r2SCAN+D3(BJ)-ATM gives ordered Zr0.25Ti0.75O2 (Cm) (+0.8% biaxial strain in the (100) plane) a mean atomic volume of 12.7 Å3/atom.
MACE-MPA-0 (machine-learned potential) predicts that HfTi2NbSi4 (Pmmm) has a mean atomic volume of 15.7 Å3/atom.
PBE gives GaAl5PAs5 (P3m1) (-1.5% biaxial strain in the (0001) plane) a relative change in the (0001) interplanar spacing of 1.180 %.
r²SCAN gives tetragonal SrSnO3 a formation enthalpy of -2.51 eV/atom.
MACE-MPA-0 (machine-learned potential) predicts that BaLaCo2O6 (P4/mmm) (-1% biaxial strain in the (001) plane) has an elastic strain energy of 0.986 meV per atom and an average in-plane stress (tensile positive) of -1.326 GPa.
CHGNet 0.3.0 (machine-learned potential) predicts that cubic In2Ge2O7 (+3.6% biaxial strain in the (001) plane, other dimensions held) has an elastic strain energy of 32.45 meV per atom and an average in-plane stress (tensile positive) of 12.09 GPa.
RPBE predicts that cubic PbZrO3 has a calculated direct band gap of 2.574 eV.
HSE06@PBE predicts that Ba3P4 (Fdd2) (on the lattice of Sr3P4) has a calculated direct band gap of 0.749 eV.
As measured, Bi (R-3m) has a volume of 35.38 Å³/atom (diffraction). PET-OMAD-S (machine-learned potential) predicts that Bi (P63/mmc) has a mean atomic volume of 30.0 Å3/atom.
Experiment gives ScNbO4 (P2/c) an optical gap of 4.8 eV (from a fit with excitons, not a Tauc plot, at room temperature, by diffuse reflectance, on a powder). GW (G0W0 from PBE) predicts that ScNbO4 (P-4m2) (remark: doubtful: the step to a band edge, which was taken from another method's bands, may not hold here) has a calculated energy band gap of 3.01 eV.
PBEsol gives HgCd2S2Se (P3m1) a softest optical mode frequency at q = 0 (negative if unstable) of 27.29 1/cm.
PBE predicts that ZrSi5N8 (Pm) has an average electron effective mass of 1.09 m0.